Calculated properties

We ran PBEsol on Ba2Zn2SiAl (P-6m2) (remark: without LO-TO splitting) and found that its ω_max(Γ) is 262 cm-1.
We ran rVV10 on As2OSeS (P1) (-1.6% biaxial strain in the (010) plane) (remark: without LO-TO splitting) and found that its ω_max(Γ) is 658 cm-1.
We ran MACE-MPA-0+D3(BJ) (machine-learned potential) on KLi2Sb (R-3m) and found that its lowest zone-center optical phonon frequency (negative if imaginary) is 68.99 cm-1.
We ran r2SCAN on CsTlBr2 (R-3m) and found that its lowest zone-center optical phonon frequency (negative if imaginary) is 33.46 cm-1, its average high-frequency dielectric constant is 3.196, its n∞ (orientational average) is 1.788 and its linear birefringence (e-ray index minus o-ray index) is -0.059.
When CuPt-ordered GaAlAs2 (R3m) (at 2 GPa) is calculated with r2SCAN, the a-axis length is 3.978 Å, the c-axis lattice parameter is 19.48 Å, the density is 4.600 g/cm3, the mean nearest-neighbour distance is 2.435 Å, the minimum distance from Ga to its nearest neighbors is 2.437 Å and the distance from Ga to its farthest first-shell neighbor is 2.438 Å.
We ran LDA on Ti4AuZn (P4/mmm) and found that its electronic density of states near the Fermi level (within about 0.2 eV) is 0.734 states/eV per atom.
We ran PBEsol on Ba2Sr2AsSbBr2 (P2/m) and found that its electron effective mass m* is 0.39 m₀.
When GaAl2N3 (P3m1) (-3% uniaxial strain along [0001]) is calculated with r2SCAN, the strain energy per atom is 13.29 meV per atom and the σ_uniaxial (tensile > 0) is -13.00 GPa.
We ran PBEsol on wurtzite beryllium oxide (P63mc) (-0.75% uniaxial deformation along [0001]) and found that its lowest zone-center optical phonon frequency (negative if imaginary) is 325.7 cm-1, its isotropic average of the lattice thermal conductivity tensor at room temperature is 376.9 W m-1 K-1, its 300 K lattice thermal conductivity (LTC) transverse to the c axis is 375.9 W m-1 K-1, its κph ∥ c at room temperature is 379.1 W m-1 K-1 and its lattice thermal conductivity (κxx + κyy + κzz)/3 at room temperature with one isotope per element is 384.8 W m-1 K-1. Experimentally, unstrained BeO (P63mc) has a thermal conductivity of 240 W/(m K) (substrate ceramic) and a thermal conductivity of 209 W/(m K) (311 K). Experimentally, unstrained BeO (bromellite, P63mc) has a thermal conductivity of 370 W/(m K) (in the basal plane).
We ran r2SCAN on SnSi5C6 (P3m1) and found that its average volume per atom is 11.2 A^3/atom.
We ran PET-OMat-S (machine-learned potential) on CaMg2Ag3 (P4/mmm) and found that its elastic stiffness coefficient c44 is 29.42 GPa, its Poisson's ratio (Voigt–Reuss–Hill average) is 0.317, its longitudinal wave velocity of the polycrystalline aggregate is 3.820 km/s, its S-wave velocity of the polycrystalline material is 1.978 km/s and its ΘD (elastic) is 239.4 K.
When Ba2P (I4/mmm) is calculated with PET-MAD-S 1.6 (machine-learned potential), the elastic stiffness coefficient c44 is 14.86 GPa, the Poisson's ratio (Voigt–Reuss–Hill average) is 0.252, the longitudinal wave velocity of the polycrystalline aggregate is 3.494 km/s, the S-wave velocity of the polycrystalline material is 2.013 km/s and the ΘD (elastic) is 202.9 K.
When ZnHgPb2O6 (R3) is calculated with HSE06, the theoretical minimum direct band gap is 0.400 eV.
When MgPtCuTl (F-43m) is calculated with PET-OMAD-S (machine-learned potential), the lowest zone-center optical phonon frequency (negative if imaginary) is 71.49 cm-1.
We ran HSE06 on ordered Ta1.5Nb0.5W (P4/mmm) and found that its bulk elastic modulus is 230 GPa.
When ordered Mg0.6Zn0.2Cd0.2 (Imm2) (at 1.5 GPa) is calculated with PBEsol (remark: without LO-TO splitting), the ω_max(Γ) is 290 cm-1.
When InAlAsP (P-4m2) is calculated with r2SCAN, the average volume per atom is 24.2 A^3/atom.
When In2SbBi (I-42d) is calculated with r2SCAN, the average volume per atom is 36.8 A^3/atom.
When Sc3In2YN6 (Amm2) is calculated with PBEsol, the lowest zone-center optical phonon frequency (negative if imaginary) is 102.2 cm-1, the isotropic average of the lattice thermal conductivity tensor at room temperature is 8.910 W m-1 K-1 and the lattice thermal conductivity (κxx + κyy + κzz)/3 at room temperature with one isotope per element is 8.914 W m-1 K-1.
We ran PBEsol on calcium tungstate (I41/a) (+2% [001] uniaxial strain, lateral dimensions fixed) (remark: without LO-TO splitting) and found that its ω_max(Γ) is 903 cm-1. When unstrained CaWO4 (I41/a) is measured, the highest zone-centre phonon is 910 cm⁻¹ (spontaneous Raman).
When IrAl (P4/mmm) is calculated with HSE12s, the electronic density of states near the Fermi level (within about 0.4 eV) is 0.227 states/eV per atom.
When ZrTiCuIn (P4mm) is calculated with mBEEF (remark: doubtful), the average Fermi velocity is 2.634 10⁵ m/s.
When ordered Sn0.125Si0.875 (I-42m) (-2% biaxial strain parallel to (001)) is calculated with r2SCAN, the strain energy per atom is 9.170 meV per atom and the mean biaxial stress (tension positive) is -3.476 GPa.
When ScInGaN3 (P3m1) is calculated with r2SCAN, the a-axis length is 3.177 Å, the c-axis lattice parameter is 7.679 Å, the density is 6.715 g/cm3, the mean nearest-neighbour distance is 2.215 Å, the minimum distance from Ga to its nearest neighbors is 2.174 Å and the distance from Ga to its farthest first-shell neighbor is 2.181 Å.